1. Gd2CuO4 (No. 139): HSE06+D3 computed minimum direct band gap 3.07 eV
2. In(OH)3 (No. 148): PBE0 ΔEf -1.31 eV/atom; vs lab value: In(OH)3 (Im-3): formation enthalpy -895 kJ/mol (298 K)
3. pyrochlore Yb2Ti2O7: vdW-DF3-opt2 length of lattice vector a 10.047 Å; vs lab value: a = 10.02 Å (cubic pyrochlore, 250 K, neutron powder diffraction)
4. buetschliite (K2Ca(CO3)2): vdW-DF3-opt2, Reuss's bound, as under hydrostatic pressure bulk elastic modulus 48 GPa; vs lab value: bulk modulus 48.8 GPa (single crystal, 298 K, single-crystal synchrotron XRD in helium to 6 GPa)
5. LaCuOSe (P4/nmm): MS2 ΔEf -2.07 eV/atom
6. α-Na2IrO3: HSE06+D3 (remark: the highest polar mode's) transverse optical phonon frequency at the Γ point 604 cm⁻¹
7. chalcopyrite CuInS2 (No. 122): r2SCAN0 (remark: the highest of several in any direction) ωLO(q → 0) 362 cm⁻¹
8. AlSb (F-43m), on the r2SCAN+rVV10 structure: G0W0@r2SCAN computed minimum direct band gap 2.60 eV; vs lab value: smallest direct gap 2.2 eV (Gamma-point gap)
9. CuSO4 (No. 62): rev-vdW-DF2 spin moment per Cu atom 0.56 Bohr magnetons; vs lab value: ordered moment 0.8 μB (CuSO4 type, for Cu, neutron diffraction)
10. TaCl3 (No. 12): r2SCAN-L total magnetic moment per atom 0.00 Bohr magnetons per atom
11. EuIr2Si2 (No. 139): DFT-LDA (remark: in its own antiferromagnetic order) total magnetic moment per atom 0.00 Bohr magnetons per atom
12. Tb4GaSbS9 (Aea2): vdW-DF-cx length of lattice vector a 13.433 Å, unit-cell edge length b 13.704 Å, length of lattice vector c 13.928 Å; vs lab value: a = 13.53, b = 13.85, c = 14.05 Å (293 K, diffraction, on the paper's own axes)
13. rhombohedral BiFeO3 (R3c): revPBE+D3 spin moment per Fe atom 3.49 Bohr magnetons; vs lab value: ordered moment 3.7 μB (perovskite, for Fe, neutron diffraction)
14. BiTeI (No. 156): DFT-LDA highest Γ phonon frequency (with NAC) 154 cm⁻¹
15. rutile-type MnF2: r²SCAN spin moment per Mn atom 4.22 Bohr magnetons; vs lab value: ordered moment 5 μB (rutile, for Mn)
16. monoclinic ZrO2 (No. 14): revPBE+D3 bulk elastic modulus 152 GPa; vs lab value: bulk modulus 210 GPa (ZrO2 type, 7-coordinated)